Computed values

Ta2O5 in Cmmm, +1.2% biaxial strain in the (010) plane / DFT (PBEsol) (remark: doubtful) / conduction-band effective mass: 0.40 m_e
SrGeTeO6 in P312 / r2SCAN meta-GGA / lattice parameter a: 5.082 angstrom / c: 5.442 angstrom / calculated density: 5.237 g/cm^3 / nearest-neighbor distance averaged over all atoms: 1.980 angstrom [expt.: a = 5.066 Å (X-ray diffraction)]